Relaxed structures from a DFT study of Fe on Pb's site in PbSe (Fm-3m)

They can include metastable forms and reference structures, such as a clean host or a free molecule. Learned potentials proposed many of the starting structures, and made any amorphous part.

A periodic cell (FePb26Se27, charge +1, net moment 5 μB), relaxed in DD-RSH-CAM:
54
Lattice="9.2109 0 -9.2109 0 9.2109 -9.2109 9.2109 9.2109 0" pbc="T T T"
Pb 12.303 12.289 -18.37
Pb 15.392 15.422 -18.38
Se 9.235 9.206 -15.609
Se 12.249 12.28 -15.389
Se 15.331 15.348 -15.419
Pb 6.165 9.217 -15.337
Pb 9.271 12.289 -15.339
Pb 12.355 15.354 -15.288
Se 9.16 6.129 -12.343
Pb 3.095 9.217 -12.267
Se 6.079 9.201 -12.348
Pb 9.229 9.218 -12.291
Se 12.232 9.203 -12.295
Se 9.161 12.265 -12.348
Se 15.302 12.256 -12.336
Se 12.218 15.348 -12.307
Pb 9.263 15.424 -12.251
Pb 6.185 6.14 -12.247
Pb 6.187 12.294 -12.245
Pb 12.332 12.286 -12.239
Se 9.138 2.421 -9.29
Se 6.084 6.13 -9.267
Se 9.112 9.226 -9.316
Se 6.079 12.264 -9.267
Se 9.137 15.993 -9.29
Pb 6.184 3.011 -9.169
Pb 3.101 6.145 -9.159
Se 12.188 6.144 -9.241
Pb 9.247 6.268 -9.183
Se 2.817 9.206 -9.192
Pb 6.137 9.218 -9.203
Pb 12.373 9.216 -9.167
Se 15.274 9.206 -9.231
Pb 9.251 12.199 -9.18
Se 12.191 12.266 -9.24
Fe 0.334 9.207 -8.882
Se 6.12 3.057 -6.207
Se 3.037 6.134 -6.179
Se 9.185 6.144 -6.24
Se 6.132 9.203 -6.194
Se 12.276 9.206 -6.152
Se 9.186 12.268 -6.237
Pb 3.145 3.084 -6.077
Pb 0.06 6.146 -6.119
Pb 6.192 6.149 -6.098
Pb 9.263 9.216 -6.058
Pb 6.191 12.287 -6.101
Pb 3.182 9.218 -6.038
Se 9.196 9.206 -3.154
Se 3.009 3.058 -3.096
Se 6.091 6.143 -3.124
Pb 0.053 3.011 -3.037
Pb 3.123 6.15 -3.028
Pb 6.217 9.217 -3.006

A periodic cell (FePb26Se27, net moment 4 μB), relaxed in DD-RSH-CAM with forces of up to 0.13 eV/Å left:
54
Lattice="9.2109 0 -9.2109 0 9.2109 -9.2109 9.2109 9.2109 0" pbc="T T T"
Pb 12.302 12.272 -18.375
Pb 15.435 15.404 -18.382
Se 9.192 9.205 -15.549
Se 12.233 12.278 -15.404
Se 15.314 15.342 -15.419
Pb 6.21 9.218 -15.34
Pb 9.268 12.271 -15.341
Pb 12.339 15.366 -15.304
Se 9.156 6.125 -12.331
Se 6.085 9.2 -12.341
Pb 9.233 9.219 -12.31
Se 12.233 9.202 -12.329
Se 9.157 12.269 -12.339
Se 15.296 12.264 -12.342
Se 12.219 15.341 -12.324
Pb 6.191 6.145 -12.24
Pb 12.33 6.156 -12.235
Pb 3.091 9.217 -12.222
Pb 6.193 12.288 -12.239
Pb 12.327 12.28 -12.236
Pb 9.261 15.406 -12.207
Se 9.168 2.582 -9.262
Se 6.097 6.127 -9.27
Se 12.201 6.139 -9.257
Se 9.138 9.231 -9.29
Se 15.354 9.202 -9.251
Se 6.088 12.267 -9.27
Se 12.204 12.271 -9.256
Se 9.165 15.811 -9.262
Pb 6.234 3.027 -9.171
Pb 3.104 6.167 -9.164
Pb 9.259 6.239 -9.172
Se 2.876 9.205 -9.233
Pb 6.119 9.219 -9.2
Pb 12.383 9.219 -9.159
Pb 9.265 12.265 -9.165
Fe 0.224 9.202 -8.992
Se 6.102 3.06 -6.207
Se 3.022 6.13 -6.194
Se 9.169 6.138 -6.226
Se 6.097 9.201 -6.192
Se 12.251 9.203 -6.176
Se 9.17 12.274 -6.223
Pb 3.128 3.072 -6.093
Pb 0.057 6.168 -6.116
Pb 6.196 6.154 -6.102
Pb 3.133 9.219 -6.086
Pb 6.196 12.281 -6.105
Pb 9.274 9.22 -6.049
Se 3.008 3.061 -3.114
Se 6.087 6.134 -3.129
Se 9.175 9.203 -3.077
Pb 0.05 3.027 -2.987
Pb 6.201 9.217 -3.021

A periodic cell (FePb26Se27, charge +4), relaxed in DD-RSH-CAM:
54
Lattice="9.2109 0 -9.2109 0 9.2109 -9.2109 9.2109 9.2109 0" pbc="T T T"
Pb 15.431 15.42 -18.389
Se 9.204 9.213 -15.609
Pb 9.21 6.192 -15.39
Pb 12.217 9.22 -15.41
Pb 6.156 9.219 -15.347
Se 12.291 12.293 -15.335
Pb 15.333 12.283 -15.346
Se 15.356 15.359 -15.347
Se 9.217 6.146 -12.286
Pb 3.074 9.22 -12.267
Se 6.15 9.222 -12.277
Pb 9.241 9.22 -12.314
Se 12.315 9.221 -12.29
Pb 6.162 12.304 -12.26
Pb 12.292 12.283 -12.292
Se 15.37 12.281 -12.268
Se 12.287 15.356 -12.274
Pb 9.227 3.038 -12.23
Pb 6.176 6.161 -12.248
Pb 15.436 9.218 -12.192
Se 9.224 12.292 -12.25
Pb 9.248 15.42 -12.204
Se 9.229 2.669 -9.194
Pb 6.191 3.04 -9.198
Se 6.147 6.148 -9.209
Se 12.266 6.143 -9.199
Pb 3.041 6.196 -9.21
Pb 9.23 6.223 -9.195
Fe 0.011 9.214 -9.205
Se 2.807 9.209 -9.207
Pb 6.112 9.219 -9.182
Se 9.215 9.228 -9.194
Pb 12.333 9.22 -9.217
Se 15.62 9.226 -9.193
Pb 9.207 12.223 -9.218
Se 6.179 12.291 -9.199
Se 12.302 12.292 -9.199
Se 9.217 15.774 -9.211
Pb 9.188 3.026 -6.213
Se 9.22 6.148 -6.16
Pb 12.258 12.285 -6.161
Se 6.148 3.074 -6.118
Pb 12.277 6.145 -6.144
Se 3.072 6.152 -6.131
Pb 6.142 6.159 -6.112
Se 6.124 9.22 -6.116
Pb 9.203 9.222 -6.104
Se 12.286 9.218 -6.125
Se 9.22 12.291 -6.122
Se 3.091 3.076 -3.06
Se 6.147 6.142 -3.071
Pb 3.101 6.162 -3.061
Se 9.229 9.225 -2.777
Pb 3.006 3.02 -0.019

A periodic cell (FePb26Se27, charge +4, net moment 4 μB), relaxed in DD-RSH-CAM:
54
Lattice="9.2109 0 -9.2109 0 9.2109 -9.2109 9.2109 9.2109 0" pbc="T T T"
Pb 15.41 15.402 -18.388
Se 9.195 9.215 -15.498
Pb 9.208 6.181 -15.373
Pb 12.229 9.22 -15.401
Pb 6.154 9.22 -15.347
Se 12.286 12.289 -15.342
Pb 15.336 12.283 -15.345
Se 15.343 15.36 -15.331
Se 9.225 6.143 -12.279
Pb 3.075 9.22 -12.267
Se 6.151 9.222 -12.276
Pb 9.234 9.219 -12.31
Se 12.35 9.221 -12.326
Pb 6.165 12.302 -12.257
Se 9.228 12.296 -12.255
Pb 12.292 12.284 -12.291
Se 15.371 12.281 -12.265
Se 12.302 15.36 -12.288
Pb 6.179 6.156 -12.243
Pb 15.423 9.22 -12.21
Pb 9.248 15.402 -12.22
Se 9.227 2.703 -9.195
Pb 6.174 3.049 -9.196
Se 6.144 6.144 -9.197
Se 12.273 6.142 -9.207
Pb 3.052 6.182 -9.211
Pb 9.227 6.22 -9.194
Fe 0.014 9.219 -9.209
Se 2.923 9.214 -9.222
Pb 6.114 9.219 -9.19
Se 9.218 9.221 -9.2
Pb 12.331 9.221 -9.213
Se 15.512 9.225 -9.182
Pb 9.209 12.221 -9.215
Se 6.168 12.295 -9.194
Se 12.296 12.295 -9.205
Se 9.214 15.736 -9.207
Pb 9.19 3.039 -6.189
Pb 12.257 12.288 -6.162
Se 6.138 3.077 -6.112
Se 9.211 6.143 -6.146
Pb 12.271 6.143 -6.149
Se 3.069 6.155 -6.138
Pb 6.143 6.16 -6.114
Se 6.089 9.219 -6.079
Pb 9.208 9.221 -6.101
Se 12.288 9.218 -6.127
Se 9.214 12.295 -6.124
Se 3.098 3.076 -3.071
Se 6.155 6.148 -3.061
Pb 3.101 6.162 -3.062
Pb 0.018 3.051 -3.035
Se 9.244 9.224 -2.9
Pb 3.026 3.039 -0.018

A periodic cell (FePb26Se27, charge -2), relaxed in DD-RSH-CAM:
54
Lattice="9.2109 0 -9.2109 0 9.2109 -9.2109 9.2109 9.2109 0" pbc="T T T"
Se 9.256 9.224 -15.625
Se 12.298 12.262 -15.357
Se 15.37 15.356 -15.377
Pb 15.405 18.411 -15.404
Pb 12.296 15.331 -15.342
Pb 9.196 9.194 -12.351
Pb 12.281 6.138 -12.269
Se 9.198 6.15 -12.265
Se 6.148 9.195 -12.309
Se 12.268 9.206 -12.28
Se 9.208 12.245 -12.273
Pb 12.274 12.284 -12.283
Se 15.352 12.252 -12.298
Pb 15.347 15.334 -12.291
Se 12.274 15.354 -12.275
Pb 3.042 9.212 -12.248
Pb 9.223 15.366 -12.221
Se 15.633 9.194 -9.25
Se 9.232 2.672 -9.214
Pb 6.203 3.033 -9.227
Se 6.158 6.147 -9.232
Pb 9.219 6.099 -9.223
Se 12.264 6.168 -9.208
Se 2.795 9.23 -9.203
Pb 6.088 9.197 -9.244
Se 9.207 9.183 -9.211
Pb 12.357 9.208 -9.19
Se 6.163 12.243 -9.23
Pb 9.22 12.212 -9.221
Se 12.268 12.263 -9.21
Pb 6.205 15.362 -9.213
Pb 12.223 15.379 -9.205
Se 9.197 15.777 -9.214
Pb 9.217 3.042 -6.198
Pb 3.083 3.071 -6.151
Se 6.159 3.058 -6.158
Pb 6.168 6.137 -6.151
Se 9.23 6.161 -6.163
Pb 3.084 9.198 -6.15
Se 6.184 9.207 -6.179
Se 12.312 9.203 -6.154
Pb 6.157 12.279 -6.156
Se 9.229 12.262 -6.168
Pb 9.229 15.377 -6.205
Se 3.086 6.141 -6.141
Pb 9.245 9.204 -6.099
Se 3.063 3.047 -3.071
Pb 6.141 3.074 -3.09
Se 6.136 6.141 -3.084
Pb 6.15 9.198 -3.086
Pb 9.208 12.239 -3.033
Se 9.199 9.197 -2.812
Fe 0.02 0.007 -0.02
Pb 3.037 3.045 -0.009

A periodic cell (FePb26Se27, charge -2, net moment 4 μB), relaxed in DD-RSH-CAM:
54
Lattice="9.2109 0 -9.2109 0 9.2109 -9.2109 9.2109 9.2109 0" pbc="T T T"
Se 9.25 9.216 -15.529
Se 12.301 12.263 -15.353
Se 15.372 15.357 -15.378
Pb 15.399 18.414 -15.399
Pb 12.301 15.333 -15.346
Pb 9.191 9.196 -12.363
Se 9.205 6.138 -12.279
Se 6.131 9.204 -12.304
Se 12.271 9.204 -12.279
Se 9.207 12.253 -12.278
Pb 12.277 12.277 -12.284
Se 15.351 12.258 -12.3
Pb 15.354 15.334 -12.294
Se 12.274 15.355 -12.282
Pb 9.223 15.362 -12.245
Pb 12.248 18.414 -12.245
Se 9.224 2.706 -9.211
Se 6.157 6.143 -9.233
Pb 9.222 6.108 -9.221
Se 12.275 6.156 -9.21
Se 2.897 9.219 -9.195
Pb 6.079 9.199 -9.245
Se 9.216 9.194 -9.218
Pb 12.367 9.206 -9.188
Se 15.535 9.191 -9.249
Pb 9.218 12.238 -9.221
Pb 15.392 12.244 -9.232
Se 6.158 12.253 -9.232
Se 12.277 12.268 -9.21
Pb 6.19 15.359 -9.216
Pb 12.245 15.373 -9.21
Se 9.204 15.73 -9.224
Pb 9.222 3.043 -6.181
Se 6.163 3.053 -6.164
Se 9.23 6.156 -6.162
Se 6.17 9.205 -6.169
Pb 6.158 12.272 -6.162
Se 9.233 12.27 -6.158
Pb 9.231 15.369 -6.188
Pb 3.084 3.072 -6.145
Se 3.085 6.147 -6.146
Pb 6.165 6.136 -6.147
Pb 3.086 9.206 -6.146
Pb 9.245 9.204 -6.082
Se 12.307 9.202 -6.136
Se 3.064 3.049 -3.068
Pb 6.14 3.077 -3.088
Pb 3.076 6.137 -3.063
Se 6.138 6.144 -3.087
Pb 6.146 9.202 -3.085
Pb 9.207 12.244 -3.047
Se 9.19 9.195 -2.905
Fe 0.018 0 -0.017
Pb 3.046 3.045 -0.008

A periodic cell (FePb26Se27, charge +4, net moment 2 μB), relaxed in DD-RSH-CAM:
54
Lattice="9.2109 0 -9.2109 0 9.2109 -9.2109 9.2109 9.2109 0" pbc="T T T"
Pb 15.397 15.388 -18.407
Se 9.233 9.217 -15.697
Se 12.293 12.268 -15.352
Pb 15.339 12.294 -15.362
Se 15.367 15.386 -15.383
Pb 12.294 15.34 -15.348
Pb 9.208 3.052 -12.26
Pb 6.152 6.128 -12.274
Se 9.201 6.141 -12.279
Se 6.102 9.207 -12.311
Pb 9.212 9.21 -12.342
Pb 15.37 9.209 -12.259
Se 9.21 12.252 -12.267
Pb 12.279 12.282 -12.298
Se 15.355 12.261 -12.278
Se 12.253 15.368 -12.276
Se 12.225 9.202 -12.247
Pb 9.23 15.38 -12.243
Se 9.214 2.624 -9.212
Pb 6.168 3.054 -9.216
Se 6.153 6.147 -9.224
Pb 3.053 6.16 -9.213
Pb 9.224 6.203 -9.204
Se 12.261 6.176 -9.218
Se 2.72 9.216 -9.21
Pb 6.085 9.212 -9.212
Se 9.215 9.214 -9.214
Pb 12.338 9.214 -9.218
Se 15.71 9.204 -9.223
Se 6.165 12.245 -9.215
Pb 9.206 12.233 -9.226
Se 12.273 12.274 -9.21
Se 9.212 15.793 -9.22
Pb 9.199 3.046 -6.187
Se 6.17 3.053 -6.157
Pb 0.01 6.159 -6.166
Se 3.071 6.159 -6.155
Se 9.215 6.169 -6.167
Pb 3.061 9.214 -6.169
Se 6.2 9.218 -6.188
Se 9.223 12.279 -6.155
Pb 12.277 12.297 -6.155
Pb 6.151 0.001 -6.148
Pb 6.149 6.14 -6.133
Pb 9.216 9.216 -6.086
Se 12.322 9.213 -6.125
Se 3.057 3.035 -3.05
Pb 6.135 3.083 -3.081
Pb 3.089 6.131 -3.068
Se 6.132 6.151 -3.082
Pb 12.275 9.211 -3.069
Se 9.192 9.202 -2.74
Pb 3.031 3.036 -0.022
Fe 9.211 9.21 -0.004

A periodic cell (FePb26Se27, charge -2, net moment 4 μB), relaxed in DD-RSH-CAM:
54
Lattice="9.2109 0 -9.2109 0 9.2109 -9.2109 9.2109 9.2109 0" pbc="T T T"
Pb 12.297 12.28 -18.388
Se 9.221 9.219 -15.571
Se 12.245 12.275 -15.394
Se 15.323 15.362 -15.409
Pb 6.224 9.214 -15.343
Pb 9.252 12.276 -15.344
Pb 12.336 15.345 -15.305
Pb 6.178 6.13 -12.255
Se 9.161 6.145 -12.324
Se 6.093 9.213 -12.332
Pb 9.219 9.207 -12.295
Se 12.227 9.212 -12.302
Pb 6.171 12.296 -12.256
Se 9.163 12.257 -12.323
Se 15.305 12.27 -12.333
Se 12.231 15.364 -12.314
Pb 12.313 6.144 -12.241
Pb 3.087 9.217 -12.21
Pb 12.311 12.285 -12.245
Pb 9.253 15.391 -12.212
Se 9.176 2.63 -9.255
Se 6.104 6.15 -9.268
Se 9.166 9.197 -9.265
Se 15.387 9.197 -9.253
Se 6.105 12.256 -9.266
Se 9.159 15.799 -9.272
Pb 6.218 3.032 -9.185
Pb 3.081 6.163 -9.161
Pb 9.255 6.177 -9.173
Se 12.213 6.17 -9.246
Se 2.852 9.22 -9.211
Pb 6.134 9.21 -9.21
Pb 12.389 9.218 -9.161
Pb 9.252 12.202 -9.176
Se 12.209 12.267 -9.246
Pb 6.217 15.389 -9.175
Fe 0.164 9.214 -9.05
Se 6.11 3.062 -6.201
Se 3.041 6.146 -6.178
Se 9.184 6.164 -6.215
Se 6.125 9.21 -6.202
Se 12.263 9.205 -6.168
Se 9.182 12.27 -6.218
Pb 3.122 3.081 -6.096
Pb 6.19 6.145 -6.114
Pb 0.057 6.164 -6.136
Pb 3.13 9.218 -6.09
Pb 6.184 12.283 -6.119
Pb 9.269 9.216 -6.045
Se 3.015 3.063 -3.107
Se 6.09 6.153 -3.125
Pb 0.033 3.03 -3.003
Pb 6.188 9.208 -3.035
Se 9.177 9.197 -3.045

A periodic cell (FePb26Se27, net moment 4 μB), relaxed in HSE06:
54
Lattice="9.2109 0 -9.2109 0 9.2109 -9.2109 9.2109 9.2109 0" pbc="T T T"
Pb 12.295 12.266 -18.37
Pb 15.444 15.415 -18.377
Se 9.193 9.205 -15.569
Se 12.237 12.278 -15.4
Se 15.309 15.343 -15.418
Pb 6.217 9.218 -15.346
Pb 9.273 12.269 -15.347
Pb 12.34 15.365 -15.303
Se 9.153 6.131 -12.329
Se 6.082 9.199 -12.343
Pb 9.231 9.22 -12.287
Se 12.223 9.2 -12.327
Se 9.153 12.263 -12.336
Se 15.295 12.266 -12.342
Se 12.219 15.345 -12.327
Pb 6.194 6.149 -12.239
Pb 12.329 6.154 -12.233
Pb 3.087 9.219 -12.214
Pb 6.195 12.284 -12.238
Pb 12.327 12.281 -12.233
Pb 9.265 15.414 -12.2
Se 9.162 2.542 -9.265
Se 6.097 6.131 -9.275
Se 12.203 6.147 -9.257
Se 9.143 9.229 -9.285
Se 6.092 12.263 -9.274
Se 12.205 12.264 -9.255
Se 9.163 15.843 -9.265
Pb 6.241 3.018 -9.167
Pb 3.096 6.173 -9.159
Pb 9.266 6.28 -9.164
Se 2.856 9.204 -9.235
Pb 6.141 9.219 -9.2
Pb 12.384 9.22 -9.16
Se 15.337 9.203 -9.249
Pb 9.273 12.232 -9.158
Fe 0.216 9.2 -9.001
Se 6.098 3.057 -6.208
Se 3.025 6.13 -6.19
Se 9.17 6.146 -6.225
Se 6.098 9.201 -6.201
Se 12.24 9.204 -6.184
Se 9.171 12.265 -6.223
Pb 3.13 3.075 -6.091
Pb 0.061 6.172 -6.124
Pb 6.2 6.156 -6.103
Pb 3.13 9.219 -6.094
Pb 9.269 9.22 -6.05
Pb 6.199 12.281 -6.104
Se 3.008 3.057 -3.117
Se 6.085 6.132 -3.129
Se 9.178 9.203 -3.093
Pb 0.054 3.019 -2.98
Pb 6.207 9.218 -3.017

A periodic cell (FePb26Se27, net moment 4 μB), relaxed in DD-RSH-CAM:
54
Lattice="9.2109 0 -9.2109 0 9.2109 -9.2109 9.2109 9.2109 0" pbc="T T T"
Pb 12.296 12.267 -18.372
Se 9.191 9.206 -15.581
Se 12.239 12.28 -15.399
Se 15.312 15.344 -15.417
Pb 6.221 9.218 -15.34
Pb 12.327 9.219 -15.311
Pb 9.27 12.265 -15.347
Pb 12.34 15.366 -15.303
Se 9.16 6.136 -12.329
Se 6.093 9.2 -12.336
Pb 9.23 9.217 -12.297
Se 12.219 9.202 -12.32
Se 9.161 12.258 -12.334
Se 15.297 12.263 -12.342
Se 12.22 15.343 -12.325
Pb 9.256 3.041 -12.194
Pb 6.191 6.142 -12.241
Pb 12.333 6.158 -12.234
Pb 3.095 9.217 -12.212
Pb 6.192 12.291 -12.238
Pb 12.33 12.28 -12.236
Pb 9.257 15.392 -12.204
Se 9.164 2.628 -9.267
Se 6.099 6.137 -9.264
Se 12.206 6.146 -9.255
Se 9.16 9.226 -9.27
Se 6.093 12.257 -9.265
Se 12.208 12.264 -9.254
Se 9.161 15.763 -9.268
Pb 6.236 3.038 -9.176
Pb 3.097 6.175 -9.163
Pb 9.265 6.232 -9.167
Se 2.842 9.207 -9.233
Pb 6.133 9.218 -9.205
Pb 12.397 9.218 -9.159
Se 15.401 9.203 -9.244
Pb 9.269 12.273 -9.16
Pb 6.226 15.393 -9.176
Fe 0.128 9.203 -9.086
Se 6.102 3.057 -6.206
Se 3.028 6.128 -6.189
Se 9.17 6.144 -6.22
Se 6.106 9.201 -6.204
Se 12.246 9.204 -6.183
Se 9.172 12.267 -6.217
Pb 3.129 3.073 -6.092
Pb 0.059 6.178 -6.123
Pb 6.196 6.154 -6.098
Pb 6.196 12.282 -6.103
Pb 9.276 9.22 -6.04
Se 3.009 3.058 -3.114
Se 6.087 6.135 -3.131
Pb 6.197 9.216 -3.021
Se 9.181 9.204 -3.029
